Computed values

TaGeC2 (space group P3m1, #156), 38% unlike-species pairs, P3m1 ordering
functional: PBE
remark: doubtful: it includes the strain energy of another functional's geometry
ΔH_f: 0.32 eV atom⁻¹

cubic SnBaO3, +1.5% equibiaxial strain in (111)
functional: PET-MAD-S 1.6 (machine-learned potential)
energy relative to the unstrained structure: 6.152 meV per atom
average in-plane normal stress (+ tensile, − compressive): 4.581 GPa

SnPbCl4, two-dimensional structure, uniaxial strain of +4% parallel to the shortest primitive vector, no Poisson relaxation
functional: HSE06@PBE
remark: doubtful: the step to a band edge, which was taken from another method's bands, may not hold here
computed band-gap energy: 3.25 eV

Bi2Mn2Cs (space group I4/mmm, #139)
functional: BLYP
remark: not the ground state
density of states N(E) averaged over approximately E_F ± 0.2 eV: 0.958 states/eV per atom
spin polarization near the Fermi level: -15.69 %
maximum atom-resolved spin moment: 3.845 μ_B

ScSrC4 (space group C2/m, #12)
functional: r2SCAN
N(E_F): 0.179 states/eV per atom

SiC (space group Cm)
functional: GFN1-xTB (tight binding)
volume per atom: 11.5 A^3/atom
expt.: SiC (R3m): volume = 10.33 Å³/atom (diffraction)

Be2C (space group Fm-3m)
functional: PBEsol
volume per atom: 6.7 A^3/atom
expt.: volume = 6.77 Å³/atom (diffraction)

Sn3SeTe2 (space group C2/m, #12), +0.8% [010] uniaxial strain
functional: PBEsol
energy relative to the unstrained structure: 0.309 meV per atom
uniaxial stress (+ tensile, − compressive): 0.424 GPa

SnO (space group Pmn21), -1% uniaxial strain along [001]
functional: PBEsol+D3(BJ)
remark: doubtful: it relaxed to a cell whose proportions differ from the given one's by over 8%
energy relative to the unstrained structure: 0.228 meV per atom
uniaxial stress (+ tensile, − compressive): -0.532 GPa

Mn3Fe9Co4 (space group Pmmm), -0.75% uniaxial strain along [001]
functional: SevenNet-l3i5 (machine-learned potential)
volume per atom: 11.3 A^3/atom

WNiSr2O6 (space group Fm-3m, #225), lattice fixed to that of Ba2NiWO6
functional: r2SCAN
maximum atom-resolved spin moment: 1.707 μ_B
expt.: WNiSr2O6 (I4/m): ordered moment = 1.9 μB (for Ni, give or take 0.2, at 1.5 K, by neutron diffraction, on a powder)

Fe2SeTe (space group P-3m1, #164)
functional: SCAN
remark: doubtful
density of states N(E) averaged over approximately E_F ± 0.2 eV: 0.882 states/eV per atom

RuNiAl4 (space group R-3m), +3% biaxial strain in the (10-10) plane
functional: rSCAN
computed band-gap energy: 0.00 eV

wurtzite MgTe, -1.5% equibiaxial strain in (10-10)
functional: HSE06@PBE
computed minimum direct band gap: 3.148 eV
expt.: unstrained MgTe (β, wurtzite, P63mc): band gap = 3.49 eV (direct)

Sn6Co7Lu4 (space group Im-3m, #229)
functional: PBE
cell length a: 8.452 angstrom

BiTlO3 (space group Pbcm, #57), lattice fixed to that of TlVO3
functional: SevenNet-l3i5 (machine-learned potential)
frequency of the lowest Γ-point optical mode (negative values denote imaginary frequencies): -148.6 cm-1

SnSi3C4 (space group P3m1, #156)
functional: PBE
frequency of the lowest Γ-point optical mode (negative values denote imaginary frequencies): 115.8 cm-1
orientationally averaged electronic relative permittivity ε_r,∞: 7.805

MoWTe4, two-dimensional structure, uniaxial strain of +0.75% in the sheet plane, transverse to the shortest primitive vector
functional: PBEsol
ionization energy: 4.85 eV

h-ScN (space group P6_3/mmc, #194)
functional: B3LYP
computed band-gap energy: 1.90 eV
expt.: ScN (Fm-3m): band gap = 0.9 eV

Mg3Pt2 (space group P6_3/mmc, #194)
functional: PBEsol
computed band-gap energy: 0.00 eV

ZrSSe (space group P2_1/m, #11)
functional: LDA
remark: doubtful: it includes the strain energy of another functional's geometry
ΔH_f: -1.51 eV atom⁻¹

1T-HfSe2 (space group P-3m1, #164)
functional: rev-vdW-DF2
K_0: 37 GPa

cubic perovskite RuBaO3 (space group Pm-3m, #221), uniaxial [111] strain of +2%, laterally clamped
functional: PBEsol
remark: doubtful
magnetic moment per atom: 0.26 μB per atom
expt.: unstrained RuBaO3 (3C cubic perovskite, Pm-3m): saturation moment per atom = 0.16 μB

Ba2LaNi3O7 (space group Pmmm)
functional: PBE+U
volume per atom: 14.2 A^3/atom